DFT results

- cadmium metastannate in Cmcm, constrained to the SrSnO3 lattice: PBEsol (remark: without LO-TO splitting) highest zone-center phonon frequency 580 cm⁻¹
- Na3Mg2BiO6 in C2/m: MACE-MPA-0 (machine-learned potential) (remark: without LO-TO splitting) highest zone-center phonon frequency 549 cm⁻¹
- ScAgGa in P-6m2: PBEsol (remark: without LO-TO splitting) highest zone-center phonon frequency 212 cm⁻¹
- Y2SSeH2 in P-3m1: r2SCAN (remark: without LO-TO splitting) highest zone-center phonon frequency 1140 cm⁻¹
- KVCl3 in P63/mmc: MACE-MPA-0 (machine-learned potential) (remark: not the ground state; without LO-TO splitting) highest zone-center phonon frequency 262 cm⁻¹
- ZrTiPt2Si2 in P-4m2: MACE-MPA-0+D3(BJ) (machine-learned potential) (remark: without LO-TO splitting) highest zone-center phonon frequency 336 cm⁻¹
- barium tetrafluorostannate in Amm2: SG4 (remark: without LO-TO splitting) highest zone-center phonon frequency 336 cm⁻¹ [experiment: BaSnF4 (P4/nmm): highest zone-centre phonon = 467 cm⁻¹ (powder, Raman at ambient pressure)]
- SnGeSe4 in C2/m: PET-OMAD-S+D3(BJ) (machine-learned potential) (remark: doubtful: it relaxed to a cell whose proportions differ from the given one's by over 8%; without LO-TO splitting) highest zone-center phonon frequency 251 cm⁻¹
- Au2PdZn in P4/mmm: LDA (remark: without LO-TO splitting) highest zone-center phonon frequency 198 cm⁻¹
- AlB2-type calcium disilicide in P6/mmm, 5 GPa: r2SCAN (remark: without LO-TO splitting) highest zone-center phonon frequency 467 cm⁻¹ [experiment: CaSi2 (layered Zintl phase, R-3m) at ambient pressure: highest zone-centre phonon = 415 cm⁻¹ (powder, Raman spectroscopy)]
- rock-salt InAs in Fm-3m, -4.5% uniaxial strain along [110], other dimensions held: GFN1-xTB (tight binding) (remark: without LO-TO splitting) highest zone-center phonon frequency 252 cm⁻¹ [experiment: unstrained InAs (F-43m): highest zone-centre phonon = 216.3 cm⁻¹ (Raman line scan)]
- Co3PdMn4 in Im-3m: PET-OMat-S (machine-learned potential) (remark: without LO-TO splitting) highest zone-center phonon frequency 303 cm⁻¹